First-principles data

We ran PW91 on a boron-for-carbon substitution (B_{C}) in Zr2CSn MAX phase (1 out of 8) (remark: doubtful: it includes the strain energy of another functional's geometry) and found that its energy of substitution is 0.72 eV. We ran HSE06 on a chlorine-for-selenium substitution (Cl_{Se}) in a sheet of MoWS2Se2 (12.5% Cl-doped, at an in-plane biaxial strain of +2.25%) and found that its electron affinity is 4.10 eV. When CuAu-ordered AlGaAs2 is calculated with PET-OMat-S (machine-learned potential), the incompressibility is 63 GPa. When the alpha-PdBi2 (0 1 0) surface (slab thickness = 8.5 Å) is calculated with r2SCAN, the WF is 4.26 eV. When a fluorine-for-carbon substitution (F_{C}) in rhombohedral TaTiC2 (R-3m) (1 out of 14) is calculated with PBEsol, the unit-cell parameter a is 3.105 Å, the length of lattice vector c is 15.19 Å, the mean dopant-site bond length (CN = 6) is 2.356 Å and the ΔV/V (per-atom volumes) is 1.254 %. We ran PBE on the cubic potassium fluoride (0 0 1) surface (Fm-3m) (slab thickness = 13.6 Å) and found that its surface energy γ is 0.18 J m-2. When monoclinic Si2TeS3 (C2) is calculated with SevenNet-l3i5 (machine-learned potential), the ΔH_f is -0.47 eV/atom. When a selenium-for-phosphorus substitution (Se_{P}) (site 1 of 2) in tetragonal In2AsP (P-4m2) (1 out of 6) is calculated with PET-OMAD-S+D3(BJ) (machine-learned potential), the energy of substitution is -0.32 eV. We ran PET-MAD-S 1.6 (machine-learned potential) on Al8AsP3Sb4 (I-4m2) and found that its longitudinal wave velocity of the polycrystalline aggregate is 5.470 km/s, its polycrystalline shear wave velocity is 3.104 km/s and its Debye temperature from elastic constants is 351.1 K. We ran PBE0@PBE on a neutral selenium vacancy defect (Vac_{Se}) (next to 3 In) in rhombohedral GaInSe2 (R3m) (-1.6% biaxial epitaxial strain on (0001) (ordered-phase indexing), 28-atom simulation cell) and found that its theoretical width of the largest electronic gap close to E_F is 2.108 eV and its theoretical energy of the lowest unoccupied state relative to the highest occupied state is 2.108 eV. We ran LDA on the CuAl2-type chromium diantimonide (1 0 1) surface (slab thickness = 10.8 Å) (remark: doubtful: it includes the strain energy of another functional's geometry) and found that its surface energy γ is 0.93 J m-2. In the lab, TiTe2 (1T-CdI2 type, P-3m1) shows a work function of 5.5 eV ((001) face, very-low-energy electron diffraction). When a nanosheet of 1T-titanium ditelluride (thickness of 5 layers) is calculated with optB86b-vdW, the WF is 5.06 eV.